GFN1-xTB (tight binding) run on orthorhombic ordered W0.25Mo0.75S2 (Imm2), +1% equibiaxial strain in (010) (remark: doubtful: it relaxed to a cell whose proportions differ from the given one's by over 8%) finished: hole effective mass mh* harmonically averaged over directions = 0.900 m_0, strain-induced change in total energy = 2.160 meV per atom, mean in-plane stress σ∥ (positive = tensile) = 1.940 GPa
PET-OMat-S (machine-learned potential) run on tetragonal K3TaBi2O9 (P4/mmm) finished: lowest optical phonon frequency at Γ (imaginary shown as negative) = -214.3 cm⁻¹
HSE06@PBE run on monoclinic ordered Sn0.5Si0.5O2 (P21), -0.5% equibiaxial strain in (010) finished: calculated minimum vertical band gap = 4.385 eV
GFN1-xTB (tight binding) run on rhombohedral SbB5N6 (R32) finished: density of states N(E) averaged over approximately EF ± 0.4 eV = 0.397 states/eV per atom
revTPSS run on monoclinic Sn2GeSiO8 (Pm), +0.75% equibiaxial strain in (001) finished: calculated band gap Eg = 1.6 eV
r2SCAN run on orthorhombic ordered In0.8Ga0.2P (Imm2) finished: longest P–X distance (X = first-shell neighbor) = 2.561 Å
HSE06@PBE run on monoclinic LiNbO3 (C2/m) finished: calculated minimum vertical band gap = 5.613 eV [experiment: LiNbO3 (R3c): smallest direct gap = 3.9 eV (single crystal, 298 K, direct transition)]
r2SCAN run on TiTaC2 (Pmmn), +4.5% shear strain between [001] and [100] (remark: without LO-TO splitting) finished: maximum zone-center phonon frequency (no LO-TO splitting) = 720 cm⁻¹
PBEsol run on HfTiV2O8 (P2) finished: cell volume per atom = 12 Å³ per atom
LDA run on monoclinic SnGeBi4Se8 (C2/m) finished: polycrystalline shear modulus in the Voigt-Reuss-Hill approximation = 30.70 GPa, aggregate Young's modulus Y (VRH) = 75.91 GPa, Poisson's ratio (Hill) = 0.236
r2SCAN run on MgSn3O4, 2D slab finished: calculated minimum vertical band gap = 3.108 eV
PBEsol run on cubic CuAl3 (Pm-3m) finished: cell volume per atom = 15 Å³ per atom
PBEsol run on CeRhCd2In3 (P-4m2), +3% biaxial strain in the (100) plane, other dimensions held finished: magnetization M = 0.1 μB/atom
PBE+U run on tetragonal Ba2MnGe2O8 (P4bm) finished: largest atomic spin magnetic moment = 2.920 μ_B
PET-OMAD-S (machine-learned potential) run on TaHf5CN5 (P3m1) finished: elastic constant C44 = 197.8 GPa, Poisson's ratio (Hill) = 0.259, longitudinal sound velocity vl (polycrystalline) = 5.726 km s⁻¹, S-wave velocity of the polycrystalline material = 3.266 km s⁻¹, elastic Debye temperature θD = 480.8 K
PBEsol run on tetragonal LaBiCuS4 (I4mm), 15 GPa finished: cell volume per atom = 18 Å³ per atom
PBE run on trigonal ordered Sn0.5Si0.5C (P3m1), +2.4% equibiaxial strain in (0001) finished: hole effective mass mh* harmonically averaged over directions = 0.424 m_0, strain-induced change in total energy = 16.52 meV per atom, mean in-plane stress σ∥ (positive = tensile) = 8.243 GPa
SCAN run on wurtzite AlSb (P63mc) finished: cell volume per atom = 29 Å³ per atom [experiment: AlSb (F-43m): volume = 28.86 Å³/atom (diffraction)]
r2SCAN run on orthorhombic ZnSnO2 (Imma), 2 GPa finished: longest Sn–X distance (X = first-shell neighbor) = 2.202 Å, volumetric change = -7.094 %
PBE+D3 run on tetragonal ordered Ge0.5Si0.5C (P-4m2), -2.25% biaxial strain in (001), no Poisson relaxation finished: me* = 0.29 m_0
PBEsol run on GaSb3SeTe5, 2D slab (remark: without LO-TO splitting) finished: maximum zone-center phonon frequency (no LO-TO splitting) = 189 cm⁻¹
PET-OMat-S (machine-learned potential) run on CdZnS2 (P-4m2) (remark: without LO-TO splitting) finished: maximum zone-center phonon frequency (no LO-TO splitting) = 291 cm⁻¹
HSE06 run on YOBr, 2D slab finished: electron affinity (EA) = 2.0 eV
PBEsol run on cubic MgAgZnGe (F-43m), at the lattice parameters of MgAgZnSn finished: density of states N(E) averaged over approximately EF ± 0.2 eV = 0.485 states/eV per atom, average vF = 9.616 10⁵ m/s
RPBE run on orthorhombic CsCaI2Br (Pmmm), +2% equibiaxial strain in (001) finished: cell volume per atom = 50 Å³ per atom
PBEsol run on NaLaTe2 (R-3m) finished: elastic constant C13 = 19.20 GPa, elastic constant C33 = 35.85 GPa, elastic constant C44 = 16.11 GPa, Poisson's ratio (Hill) = 0.266, longitudinal sound velocity vl (polycrystalline) = 3.125 km s⁻¹, S-wave velocity of the polycrystalline material = 1.765 km s⁻¹
HSE06+D3(BJ) run on trigonal ordered Ga0.5Al0.5Bi (P3m1) finished: calculated band gap Eg = 0.0 eV
PET-OMat-S (machine-learned potential) run on trigonal AuGaTe2 (P-3m1) (remark: without LO-TO splitting) finished: maximum zone-center phonon frequency (no LO-TO splitting) = 124 cm⁻¹
PET-OMAD-S (machine-learned potential) run on triclinic InGaAlSb3 (P1), P1 chemical order, 62% hetero-pairs finished: longitudinal sound velocity vl (polycrystalline) = 3.853 km s⁻¹, S-wave velocity of the polycrystalline material = 2.133 km s⁻¹, elastic Debye temperature θD = 226.0 K
PBEsol+D3(BJ) run on trigonal PbGeCS (P3m1) (remark: doubtful: it includes the strain energy of another functional's geometry) finished: E_form = 0.4 eV per atom
GLLB-SC run on SnSi3Se8 (P-4) finished: me* = 0.48 m_0
PBEsol run on rhombohedral BiAlO3 finished: unit cell dimension a = 5.374 Å, unit-cell edge length c = 13.30 Å, mass per unit volume = 8.507 g/cm³, mean nearest-neighbour distance = 1.974 Å, minimum first-shell distance around O = 1.886 Å [experiment: a = 5.375, c = 13.391 Å (powder), density = 8.201 g/cm³ (perovskite, from unit-cell volume)]